Simulation summary

formula  space group  system  method  remark  result  measured
Cd2SSe  P3m1  uniaxial strain ∥ [0001]: +3%, transverse dimensions constant  PBE+D3(BJ)  -  calculated lowest direct bandgap 0.621 eV  -
TiNbRu4Al2  R-3m  -  r²SCAN  -  volume 14 Å3/atom  -
BP  P-6m2  -  r²SCAN+rVV10  -  volume 16 Å3/atom  BP (F-43m): volume = 11.68 Å³/atom (diffraction)
GaB3As4  R3m  -  PBEsol  -  volume 16 Å3/atom  -
Mg2Pt  P6222  -  PET-OMat-S (machine-learned potential)  -  K0 77 GPa  -
Na2Cl3  R-3c  -  rSCAN  -  density of states within about 0.2 eV of the Fermi energy 0.722 states/eV per atom  -
B4N3P  R-3m  applied [1-100]–[11-20] shear of +3%  GFN1-xTB (tight binding)  -  electron band mass 1.03 mₑ  -
BiAlO2Te  I4mm  -  SevenNet-l3i5 (machine-learned potential)  -  ΔHf -1.3 eV per atom  -
MgSnSb2  R3m  -  LDA+SOC  -  calculated Eg 0.0 eV  -
SnSiO4  Pmn21  -  PBEsol  -  first-shell Sn bond distance (max.) 2.084 Å  -
B2 AlRh  Pm-3m  on the lattice of FeRh  PBEsol  doubtful  density of states within about 0.2 eV of the Fermi energy 0.271 states/eV per atom; avg. Fermi velocity vF 5.700 10⁵ m/s  -
Pb2ZnS2Se  Cm  -  LDA  -  ΔHf -0.6 eV per atom  -
NbMoS3Se  -  sheet, +0.75% uniaxial strain along a shortest lattice vector  PBE  -  density of states within about 0.2 eV of the Fermi energy 0.460 states/eV per atom; strain energy 0.571 meV per atom; uniaxial membrane stress (negative in compression) 0.757 N/m  -
Mg2CdO3  Immm  -  PBE  -  volume 11 Å3/atom  -
TiSSe  -  2D form, isotropic in-plane strain of +3%  PBEsol  -  calculated Eg 0.0 eV  -
alpha-Ge3N4  -  -  HSE06@PBE  -  calculated lowest direct bandgap 3.736 eV  -